Calculated properties

[PBE] KFeF4 (potassium tetrafluoroferrate(III)) (Cmc2_1): maximum atomic magnetic moment μ_max = 3.79 μ_B, saturation magnetic polarisation J_s = 0.00 T, min(E_non-FM) − E_FM = -146 meV per magnetic atom
[r2SCAN] ZrTiTaB6 (P63/mmc): formation enthalpy = -0.96 eV per atom
[HSEsol] Tl4CdF6 (I4/mmm): computed minimum direct band gap = 4.05 eV, ρ_calc = 8.05 g/cm^3, E_hull (compound itself excluded from the hull) = 22 meV/atom
[r2SCAN] orthorhombic Nd2TiO5: mean atomic volume = 14.8 Å3/atom [observed: volume 14.61 Å³/atom (diffraction)]
[HSE06] TcO(SeO3) (C2/m): computed minimum direct band gap = 2.15 eV
[PBE] NaSrBi (F-43m): formation enthalpy = -0.69 eV per atom
[r²SCAN+U] Rb2Cr3F9 (P1): ρ_calc = 3.99 g/cm^3
[r²SCAN+rVV10] ZnS2 (zinc disulfide) (P-42_1m): formation enthalpy = -0.50 eV per atom
[HSE06] LiYSiO4 (Pnma): mean atomic volume = 12.0 Å3/atom
[r2SCAN] ScAuIn (P-62m): formation enthalpy = -0.74 eV per atom
[HSE06] La2Ti2Ge2O11 (C2/m): computed minimum direct band gap = 4.09 eV
[PBE] Rb2NaRhCl6 (Fm-3m): net spin moment = 0.00 μB per atom
[r²SCAN+rVV10] Ba3PdBr4 (I4/mcm): mean atomic volume = 32.1 Å3/atom
[r2SCAN] Ga4AlAs5 (I-4m2): formation enthalpy = -0.49 eV per atom
[r2SCAN] PCl3 (phosphorus trichloride) (P-1): high-frequency dielectric constant ε_∞ (r2SCAN) = 2.77
[r2SCAN] HfRh6B3 (P63mc): ρ_calc = 11.25 g/cm^3, E_hull (compound itself excluded from the hull) = 95 meV/atom, E_coh per atom = 6.30 eV per atom, Fermi-level density of states = 0.76 per eV per atom
[PBE] ErSF (P63mc): ρ_calc = 6.30 g/cm^3, E_hull (compound itself excluded from the hull) = 18 meV/atom [observed: ErSF (tetragonal PbFCl type, P4/nmm): density 7.63 g/cm³ (X-ray density)]
[PBE] RbKTe (P4/nmm): mean atomic volume = 45.6 Å3/atom
[r2SCAN] Y12Ni7 (Im-3): maximum atomic magnetic moment μ_max = 0.19 μ_B, saturation magnetic polarisation J_s = 0.11 T, Fermi-level spin polarization magnitude = 15 %, min(E_non-FM) − E_FM = 43 meV per magnetic atom
[PBE] AcPo (Pm-3m): mean atomic volume = 36.2 Å3/atom
[r2SCAN] Pb4CuO5 (P422): mean atomic volume = 20.4 Å3/atom
[r²SCAN+U] VHPO4 (Cmc2_1): maximum atomic magnetic moment μ_max = 2.23 μ_B, saturation magnetic polarisation J_s = 0.00 T, min(E_non-FM) − E_FM = -61.5 meV per magnetic atom
[r2SCAN] HfWN2 (P63/mmc): mean atomic volume = 10.8 Å3/atom
[HSE06] HSi3O5F (Ama2): computed minimum direct band gap = 8.14 eV